Calculated properties

| Compound | Symmetry | Case | Theory | Remark | Result | expt. |
|---|---|---|---|---|---|---|
| gadolinium orthoferrite (GdFeO₃) | - | - | r2SCAN meta-GGA | - | calculated smallest direct band-gap energy E_g,dir 1.67 eV | band gap 2.18 eV (powder, UV-vis diffuse reflectance) |
| monoclinic LuBiWO₆ | Pc, no. 7 | - | HSE06 hybrid DFT | - | calculated smallest direct band-gap energy E_g,dir 4.05 eV; D_calc 9.23 g/cm^3; signed distance to the hull of all other phases (positive above) 20 meV per atom | - |
| Ge3O3(BO3)2 | R32 | no spin | DFT (PBE) | - | volume per atom 15.8 Å³ per atom | - |
| monoclinic Sr₂CuReO₆ | P2₁/c, no. 14 | - | r2SCAN meta-GGA | - | calculated smallest direct band-gap energy E_g,dir 0.33 eV | - |
| RbNaSiF6 | P42/mmc | - | HSE06 hybrid DFT | - | calculated smallest direct band-gap energy E_g,dir 9.57 eV | - |
| hexagonal BaSn₂ | P6₃/mmc, no. 194 | - | r2SCAN meta-GGA | - | magnetization M 0.00 μ_B/atom | - |
| hexagonal CsTc₃Te₃ | P6₃/m, no. 176 | - | r2SCAN+rVV10 | the magnetic order is undecided | largest site-resolved magnetic moment 0.83 μ_B; energy by which FM order is favored over the best competing order -1 meV per magnetic atom | - |
| double perovskite LiLa₂RuO₆ | - | - | DFT (PBE) | - | magnetization M 0.00 μ_B/atom | - |
| Na2WO4 | Fddd | - | r2SCAN meta-GGA | - | bulk modulus K 38 GPa | - |
| NaHF2 | R-3m | - | r2SCAN+rVV10 | - | magnetization M 0.00 μ_B/atom | - |
| KCaGeS3 | Cm | - | HSE06 hybrid DFT | - | calculated smallest direct band-gap energy E_g,dir 3.54 eV | - |
| NiRhBi | Pnma | - | r2SCAN meta-GGA | - | D_calc 12.44 g/cm^3; signed distance to the hull of all other phases (positive above) 265 meV per atom; energy of cohesion 3.99 eV/atom; Fermi-level density of states 0.88 per eV per atom | - |
| tetragonal FeGa₂ | I4̄2d, no. 122 | double counting: following, kelvin: 600 | PBEsol+DMFT at 600 K | - | magnetic-ion character at the poorer band edge in DMFT, set to 0 if gapless or if a wide band determines the gap 0.0 % | - |
| ThMn12-type LuFe₁₂ | - | - | r2SCAN meta-GGA | - | largest site-resolved magnetic moment 2.88 μ_B; magnetic polarization J 2.10 T; absolute spin polarisation at the Fermi level 50 %; energy by which FM order is favored over the best competing order 195 meV per magnetic atom | - |
| Ba3B4O8Cl2 | P2/c | - | HSE06 hybrid DFT | - | calculated smallest direct band-gap energy E_g,dir 5.96 eV | - |
| rhombohedral KTlO₂ | R3̄m, no. 166 | - | r2SCAN+rVV10 | - | heat of formation -1.25 eV/atom | - |